Simulation summary

tetragonal MgNaSb (#129) by r²SCAN -> LTC in the direction of easiest heat flow at 300 K from the phonon Boltzmann equation at the r2SCAN level 2.79 W/mK
orthorhombic AsPSiZn (#24) by r²SCAN -> LTC in the direction of easiest heat flow at 300 K from the phonon Boltzmann equation at the r2SCAN level 20.73 W/mK
tetragonal HgLi2SiTe4 (#121) by r2SCAN+rVV10 -> LTC in the direction of easiest heat flow at 300 K from the phonon Boltzmann equation at the r2SCAN level 1.60 W/mK
monoclinic HfSSe (#11), temperature: 300 by r2SCAN+rVV10 -> LTC in the direction of easiest heat flow at 300 K from the phonon Boltzmann equation at the r2SCAN level 13.29 W/mK, average LTC at 300 K excluding isotope scattering, from r2SCAN Boltzmann transport calculations 9.28 W/mK, four-phonon contribution to the total scattering rate of heat-carrying phonons at 300 K (BTE, r2SCAN) 7.6 %, Λ50 at 300 K (phonon BTE, r2SCAN) 66.1 nm, κL along a at 300 K (BTE, r2SCAN) 12.38 W/mK, lattice thermal conductivity along the b axis at 300 K (BTE, r2SCAN) 13.29 W/mK
stannite copper zinc germanium sulfide (#121), temperature: 300 by r²SCAN -> LTC in the direction of easiest heat flow at 300 K from the phonon Boltzmann equation at the r2SCAN level 9.80 W/mK, average LTC at 300 K excluding isotope scattering, from r2SCAN Boltzmann transport calculations 9.59 W/mK, four-phonon contribution to the total scattering rate of heat-carrying phonons at 300 K (BTE, r2SCAN) 14.7 %, Λ50 at 300 K (phonon BTE, r2SCAN) 167.9 nm, κL along a at 300 K (BTE, r2SCAN) 9.80 W/mK, lattice thermal conductivity along the b axis at 300 K (BTE, r2SCAN) 9.80 W/mK
arsenopyrite-type AsFeSe by r2SCAN+rVV10 -> LTC in the direction of easiest heat flow at 300 K from the phonon Boltzmann equation at the r2SCAN level 28.47 W/mK, ΔκL/κL from natural to isotopically pure composition (r2SCAN+vdW, 300 K) 6.9 %
cubic AlAs8Ga7 (#216) by r²SCAN -> LTC in the direction of easiest heat flow at 300 K from the phonon Boltzmann equation at the r2SCAN level 33.46 W/mK, r2SCAN gain in phonon thermal conductivity at 300 K with all elements monoisotopic 1.9 %
orthorhombic CsCuS3Zr (#63), temperature: 300 by r2SCAN+rVV10 -> LTC in the direction of easiest heat flow at 300 K from the phonon Boltzmann equation at the r2SCAN level 4.77 W/mK, average LTC at 300 K excluding isotope scattering, from r2SCAN Boltzmann transport calculations 3.14 W/mK, four-phonon contribution to the total scattering rate of heat-carrying phonons at 300 K (BTE, r2SCAN) 12.3 %, Λ50 at 300 K (phonon BTE, r2SCAN) 12.5 nm, κL along a at 300 K (BTE, r2SCAN) 4.77 W/mK, lattice thermal conductivity along the b axis at 300 K (BTE, r2SCAN) 1.15 W/mK
RbMg4P3 (P4/mmm) by r2SCAN+rVV10 -> LTC in the direction of easiest heat flow at 300 K from the phonon Boltzmann equation at the r2SCAN level 4.05 W/mK
NaBiGeTe3 (P3m1) by r2SCAN+rVV10 -> LTC in the direction of easiest heat flow at 300 K from the phonon Boltzmann equation at the r2SCAN level 1.00 W/mK
monoclinic As3In5S3 (#8), temperature: 300 by r²SCAN -> LTC in the direction of easiest heat flow at 300 K from the phonon Boltzmann equation at the r2SCAN level 7.28 W/mK, average LTC at 300 K excluding isotope scattering, from r2SCAN Boltzmann transport calculations 6.66 W/mK, four-phonon contribution to the total scattering rate of heat-carrying phonons at 300 K (BTE, r2SCAN) 10.9 %, Λ50 at 300 K (phonon BTE, r2SCAN) 194.9 nm, κL along a at 300 K (BTE, r2SCAN) 7.02 W/mK, lattice thermal conductivity along the b axis at 300 K (BTE, r2SCAN) 5.72 W/mK
tetragonal BeTe4Zn3 (#121), temperature: 300 by r2SCAN+rVV10 -> LTC in the direction of easiest heat flow at 300 K from the phonon Boltzmann equation at the r2SCAN level 16.16 W/mK, average LTC at 300 K excluding isotope scattering, from r2SCAN Boltzmann transport calculations 16.51 W/mK, four-phonon contribution to the total scattering rate of heat-carrying phonons at 300 K (BTE, r2SCAN) 14.2 %, Λ50 at 300 K (phonon BTE, r2SCAN) 346.1 nm, κL along a at 300 K (BTE, r2SCAN) 16.16 W/mK, lattice thermal conductivity along the b axis at 300 K (BTE, r2SCAN) 16.16 W/mK
tetragonal Cd3Mg2Se5 (#119) by r2SCAN+rVV10 -> LTC in the direction of easiest heat flow at 300 K from the phonon Boltzmann equation at the r2SCAN level 5.23 W/mK, ΔκL/κL from natural to isotopically pure composition (r2SCAN+vdW, 300 K) 2.27 %
monoclinic AsIn3Se3 (#8) by r2SCAN+rVV10 -> LTC in the direction of easiest heat flow at 300 K from the phonon Boltzmann equation at the r2SCAN level 3.65 W/mK, phonon thermal conductivity at 50 nm grain size normalized to the bulk value (r2SCAN with dispersion, 300 K) 61.5 %
tetragonal BeSb4Sn2Zn (#82) by r²SCAN -> LTC in the direction of easiest heat flow at 300 K from the phonon Boltzmann equation at the r2SCAN level 14.73 W/mK
orthorhombic Cd2Se3Zn (#36), temperature: 300 by r2SCAN+rVV10 -> LTC in the direction of easiest heat flow at 300 K from the phonon Boltzmann equation at the r2SCAN level 4.65 W/mK, average LTC at 300 K excluding isotope scattering, from r2SCAN Boltzmann transport calculations 4.53 W/mK, four-phonon contribution to the total scattering rate of heat-carrying phonons at 300 K (BTE, r2SCAN) 24.0 %, Λ50 at 300 K (phonon BTE, r2SCAN) 177.1 nm, κL along a at 300 K (BTE, r2SCAN) 4.30 W/mK, lattice thermal conductivity along the b axis at 300 K (BTE, r2SCAN) 4.50 W/mK [experiment: Cd2Se3Zn (alloy, P63mc): thermal conductivity 2.449 W/(m K) (295 K, photopyroelectric diffusivity and effusivity)]